compound, space group, functional, remark, cell volume per atom [Å³/atom], expt.
HfSnSi2O8, Immm, DFT-PBEsol, -, 10.0, -
tin (Sn), "Fm-3m, no. 225", LDA+SOC, "doubtful: the k-mesh, or the interpolation on it, may be too coarse", 25.7, "Sn (I41/amd): volume = 27.06 Å³/atom (298 K, diffraction)"